Calculated properties

- elpasolite Cs$_{2}$AgSbCl$_{6}$: PBEsol atomic volume 29.5 Å^3/atom; vs experimental value: volume = 30.32 Å³/atom (213 K, diffraction)
- Au (Im-3m): PBE atomic volume 18.0 Å^3/atom; vs experimental value: Au (Fm-3m): volume = 16.88 Å³/atom (293 K, diffraction)
- cubic Yb$_{4}$S$_{3}$O (Pm$\bar{3}$m): PBE (remark: doubtful) atomic volume 20.0 Å^3/atom
- trigonal CoAgAs$_{2}$ (P$\bar{3}$m1): PBE atomic volume 17.2 Å^3/atom
- orthorhombic ScCoSi (Pnma): PBEsol atomic volume 14.2 Å^3/atom
- monoclinic SnGeSi$_{6}$O$_{16}$ (C2): rigid-ion Morse (force field) atomic volume 14.8 Å^3/atom
- hexagonal NbMoN$_{2}$ (P$\bar{6}$m2): PET-MAD-S 1.6 (machine-learned potential) atomic volume 10.5 Å^3/atom
- In5GaAl4Sb10 (Pm): PBEsol atomic volume 31.8 Å^3/atom